Simulation summary

C4H2N2S4 in P2_1/c, No. 14, at p = 4.5 GPa | r2SCAN+rVV10 | volume 12.2 Å³ per atom
NaCrSe2 in P-3m1 | MACE-MPA-0 (machine-learned potential) | volume 21.3 Å³ per atom; vs experimental value: NaCrSe2 (R-3m): volume = 20.34 Å³/atom (4 K, diffraction)
AsCu3Se4 in Pm, No. 6 | GGA-PBEsol | volume 21.2 Å³ per atom
F6Mg2Sn in P-62m, No. 189, -0.5% axial strain in the [0001] direction | PET-OMat-S (machine-learned potential) | volume 14.2 Å³ per atom
As3PSi4Ti2V2 in I4mm, No. 107 | GGA-PBEsol | volume 14.4 Å³ per atom
tetragonal Si3W5, +1.6% isotropic strain within the (110) plane | SevenNet-l3i5 (machine-learned potential) | volume 14.9 Å³ per atom
Hf3SSe3Te2 in P3m1, No. 156 | rev-vdW-DF2 | volume 26.0 Å³ per atom
AlAu8Zn2 in C2/m, No. 12 | HSE | volume 16.7 Å³ per atom